DFT results

formula & symmetry & system & experimental value & functional & remark & result \\
\hline
amorphous InGaZnO4 of low density (4.75 g/cm³) & - & O atom (bonded to 2 In and 2 Zn; 2.88 Å from the defect) at an O vacancy holding one H (charge -1; as H on metal; the missing O was bonded to 1 In and 3 Zn; nearest metals Zn at 1.7 Å, In at 2.0 Å, Zn at 2.3 Å, Zn at 3.1 Å and Zn at 3.2 Å) & - & DFT (r2SCAN) & such values missed their lab check; a learned potential made the glass; it may ionize in a larger cell; metals trap two of the electrons, and in HSE06 such forms are almost never as stable as charge +1 & ¹⁷O QCC (C_Q) 3.05 MHz; EFG tensor asymmetry 0.57 \\
EtOH adsorbed on dried amorphous SiO2, with strained, exposed Si and 1.4 free OH per nm² & - & coverage 0.69 per nm², intact & - & r2SCAN+rVV10 & one small patch, and a learned potential made the glass; the surface is metastable, as it has a lower form & shortest adsorbate–surface O–Si distance 1.83 Å; largest C-O bond length change upon adsorption 0.050 Å; largest C-H bond length change upon adsorption -0.012 Å; largest O-H bond length change upon adsorption 0.011 Å \\
alpha-Al2O3 & R-3c & Rh on Al's site & - & hybrid DFT (HSE06) & less sure for a partly filled d or f shell; the host's gap may be too narrow & ε(1+/0) − E$_v$ 1.59 eV; E$_c$ − ε(1+/0) 6.52 eV; ε(0/1-) − E$_v$ 5.34 eV; E$_c$ − ε(0/1-) 2.77 eV; ε(1-/2-) − E$_v$ 6.15 eV; E$_c$ − ε(1-/2-) 1.96 eV \\
monoclinic hafnium oxide & - & carbon substituting for oxygen, charge +3, spin 1/2, on the O site with 3 Hf at a mean 2.08 Å, about C1 symmetry, nucleus: O with 4 Hf at 2.07 to 2.30 Å, 4.16 Å from the atom with the most spin & - & DD-PBE0 on HSE06 geometries & - & ¹⁷O hyperfine coupling (A$_{xx}$ + A$_{yy}$ + A$_{zz}$)/3 -6.02 MHz; oxygen-17 anisotropic hyperfine constant b, defined by A∥ = a + 2b -2.09 MHz; ¹⁷O NQCC 0.79 MHz; Voronoi spin population of the atom 0.013 electrons \\
diffusion of the pair of substitutional Si and a vacancy on Ti sites in bulk rock-salt TiN & - & - & - & DFT-PBEsol & not checked against measurements & E$_m$ 3.97 eV \\
cubic molybdenum & Im-3m & (433)-oriented surface, unreconstructed, vicinal to (211) & Mo (Im-3m): mean surface energy = 3 J/m² & LDA on rescaled PBEsol geometries & not checked against measurements & specific surface energy 3.50 J/m^2 \\
Si(100)-(2×1) with H-Si-Si-H surface dimers (one H per dimer atom) & - & reaction Si-H* + TiI4 → Si-TiI3* + HI, 1.18 nm² cell, gas at 10 Pa & - & transition-state theory on HSE06-D3(BJ)//r2SCAN+rVV10 & r2SCAN+rVV10 missed its lab check on sticking probabilities; with estimated vibrations & log10 of the rate constant from the adsorbed state in s⁻¹ at 250 °C -1.0 \\
reactant complex of the gas-phase ligand exchange Ti(N(CH3)2)4 + AlCl3 → Ti(N(CH3)2)3Cl + Al(N(CH3)2)Cl2 & - & singlet & - & r2SCAN-D4//ωB97X-D3(BJ) & not checked against measurements & 298 K enthalpy referenced to the isolated reactants -181.5 kJ mol⁻¹ \\
molybdenum impurity at the (11-24)[1-100] symmetric tilt boundary in hexagonal close-packed ruthenium & - & substituting for Ru 1.8 Å from the boundary plane, one solute atom per 0.65 nm² & - & DFT (r2SCAN) & this method missed its lab check & solute binding energy relative to a substitutional site in bulk Ru, negative if bound -0.16 eV \\
cubic copper & Fm-3m & brittle cleavage along a (111) sheet of Mo solutes occupying Cu lattice sites, 4.52 Mo per nm² or 1 per 4 primitive cells of the plane, neutral cell, cut between atomic planes 2.06 Å apart & - & DFT (r2SCAN) & - & rigid decohesion energy at an opening of 0.25 Å 0.280 J/m^2; rigid decohesion energy at an opening of 0.45 Å 0.709 J/m^2; rigid decohesion energy at an opening of 0.49 Å 0.799 J/m^2; rigid decohesion energy at an opening of 0.65 Å 1.160 J/m^2; rigid decohesion energy at an opening of 0.9 Å 1.667 J/m^2; rigid decohesion energy at an opening of 1.4 Å 2.388 J/m^2 \\